Computed values

| Formula | Space group | System | lab value | Functional | Volume [Å3/atom] |
|---|---|---|---|---|---|
| CoCuSbAs | P3m1 | - | - | DFT-PBE | 17.1 |
| Sn2SSe3 | P-3m1 | +1% biaxial strain in the (0001) plane | - | PBE+D3(BJ) | 25.0 |
| NiAs₂O₆ | P-31m | - | - | PET-OMat-S (machine-learned potential) | 10.2 |
| hexagonal InGaO₃ | P6₃/mmc | +1.5% axial strain in the [0001] direction | unstrained InGaO3 (P63/mmc): volume 11.42 Å³/atom (diffraction) | DFT-PBE | 12.2 |
| ZrTiN | Cmmm | +2% axial strain in the [010] direction | - | DFT-PBE | 14.4 |
| CSi₃ | P3m1 | +1% axial strain in the [0001] direction | - | GFN1-xTB (tight binding) | 16.4 |
| wurtzite Si₀.₅Ge₀.₅ | - | - | - | DFT-PBEsol | 21.5 |
| TiGeSi | C2/c | biaxial ε∥ = +0.8%, (001) plane | - | BLYP | 16.5 |